| Crystal | Symmetry | System | measured | Method | Remark | Result |
|---|---|---|---|---|---|---|
| triclinic Zn₂GeSiSbP₃ | P1 | - | - | TASK | - | theoretical smallest direct gap 1.641 eV |
| MgGeP2O8 | C2/m | +2% uniaxial strain along [001] | - | B3PW91 | - | theoretical smallest direct gap 5.908 eV |
| rhombohedral Li₄CaBi₂ | R3̄m | - | - | r2SCANh | - | theoretical smallest direct gap 2.002 eV |
| orthorhombic tridymite (SiO₂) | C222₁ | uniaxial [100] strain of -0.8% | unstrained SiO2 (P42/mnm): optical gap 8.75 eV (single crystal, 290 K, optical absorption threshold) | GGA-PBEsol | - | theoretical smallest direct gap 5.627 eV |
| rhombohedral ordered Ga₀.₂₅Al₀.₇₅N | R3̄m | uniaxial [11̄00] strain of +1.5% | Ga0.25Al0.75N (alloy, wurtzite, P63mc): band gap 5.25 eV (film, 300 K, deep-UV photoluminescence) | HSE06 hybrid DFT | - | theoretical smallest direct gap 5.184 eV |
| orthorhombic K₂PtS₂ | Cmc2₁ | - | - | HSE06 hybrid DFT | - | theoretical smallest direct gap 2.924 eV |
| trigonal NaKSeS | P3m1 | - | - | r2SCAN meta-GGA | - | theoretical smallest direct gap 1.665 eV |
| orthorhombic Al₄P₂AsSb | Pmm2 | at 1.5 GPa | - | r2SCAN meta-GGA | - | theoretical smallest direct gap 0.975 eV |
| monoclinic Mg₂BeHgZn₂Te₆ | C2 | - | - | HSE06 hybrid DFT | - | theoretical smallest direct gap 2.102 eV |
| trigonal RbAlGeBr₆ | P312 | - | - | DD-RSH-CAM | - | theoretical smallest direct gap 5.497 eV |
| orthorhombic MnAlSn | Pnma | - | - | HSEsol | - | theoretical smallest direct gap 1.924 eV |
| CuAu-ordered Ga₀.₅Al₀.₅N | - | at 10 GPa | - | HSE06 hybrid DFT | - | theoretical smallest direct gap 4.557 eV |
| tetragonal K₂SrSnS₄ | I4̄2m | under biaxial strain of -4.5% in the (001) plane | - | DD-PBE0 | - | theoretical smallest direct gap 3.982 eV |
| orthorhombic MgRuO₄ | Pnc2 | - | - | HSE06 hybrid DFT | doubtful: it relaxed to a cell whose proportions differ from the given one's by over 8% | theoretical smallest direct gap 1.097 eV |
| cubic Cs₂TlInF₆ | Fm3̄m | - | - | HSE06 hybrid DFT | - | theoretical smallest direct gap 5.948 eV |
| triclinic Cd₂MgZn₃S₆ | P1 | - | - | GGA-PBEsol | - | theoretical smallest direct gap 1.782 eV |
| tetragonal AgCd₂GaTe₄ | I4̄2m | under biaxial strain of -0.5% in the (001) plane | - | HSE06 hybrid DFT | - | theoretical smallest direct gap 1.363 eV; energy relative to the unstrained cell 0.231 meV/atom; mean in-plane stress, positive in tension -0.226 GPa |
| tetragonal KMgP | P4/nmm | - | - | SCAN+rVV10 | - | theoretical smallest direct gap 2.369 eV |
| cubic SiCl₄ | I4̄3m | - | - | PBE0-1/3 | - | theoretical smallest direct gap 9.216 eV |
| rhombohedral SrZnAsI | R3̄m | - | - | r2SCAN+D3(BJ) | - | theoretical smallest direct gap 0.790 eV |
| CuPt-type In₀.₅Al₀.₅P | - | - | In0.5Al0.5P (alloy, F-43m): smallest direct gap 2.61 eV (film, 6e+17 carriers per cm³, p-type cladding layer in laser structure, photoreflectance) | evGW0@r2SCAN | - | theoretical smallest direct gap 2.600 eV |
| tetragonal MgIn₂SnAs₄ | I4̄2m | under biaxial strain of +0.5% in the (001) plane | - | DFT-LDA | doubtful: the gap is so narrow that the bands may be crossed or inverted | theoretical smallest direct gap 0.104 eV |
| monoclinic ordered Sc₀.₅Al₀.₅N | C2/m | - | - | B3PW91 | - | theoretical smallest direct gap 3.216 eV |
| rhombohedral Ga₅P₂As₂Sb | R3m | +1% biaxial strain in (101̄0), no Poisson relaxation | - | PBEsol0+SOC | - | theoretical smallest direct gap 0.878 eV; energy relative to the unstrained cell 2.706 meV/atom; mean in-plane stress, positive in tension 1.888 GPa |
| trigonal InAl₃SbAs₃ | P3m1 | - | - | HSE06 hybrid DFT | - | theoretical smallest direct gap 1.213 eV |
| wurtzite BeTe | - | under biaxial strain of +1.2% in the (0001) plane | unstrained BeTe (zinc blende, F-43m): smallest direct gap 4.1 eV (300 K, optical reflection) | N12-SX | - | theoretical smallest direct gap 3.330 eV |
| orthorhombic BiGaO₃ | Pcca | - | - | DD-r2SCANH | - | theoretical smallest direct gap 3.874 eV |
| cubic diamond (C) | - | uniaxial [111] strain of -2.4% | unstrained C (diamond, Fd-3m): smallest direct gap 7.3 eV (Γ25'v to Γ15c) | HSE06 hybrid DFT | - | theoretical smallest direct gap 6.776 eV |
| trigonal RbLaS₂ | P3̄m1 | - | - | RS-DDH | - | theoretical smallest direct gap 4.352 eV |
| rhombohedral Li₂ZrCl₆ | R3̄ | - | - | HSE06+D3 | - | theoretical smallest direct gap 5.104 eV |
| tetragonal InGaAl₂P₄ | I4̄ | - | - | CAM-B3LYP | - | theoretical smallest direct gap 5.034 eV |
| triclinic CdGaAlSSe₃ | P1 | under biaxial strain of +1% in the (001) plane | - | WC | - | theoretical smallest direct gap 1.801 eV |